crystal, space group, system, theory, remark, result, measured
BaAg₂As₂, I4/mmm, +1.6% uniaxial strain along [001], r²SCAN, -, volume 23.6 Å³/atom, "unstrained BaAg2As2 (I4/mmm): volume = 23.02 Å³/atom (295 K, diffraction)"
BaSn₂, P6/mmm, -, GGA-PBEsol, doubtful, mean Fermi velocity 5.877 10⁵ m/s, -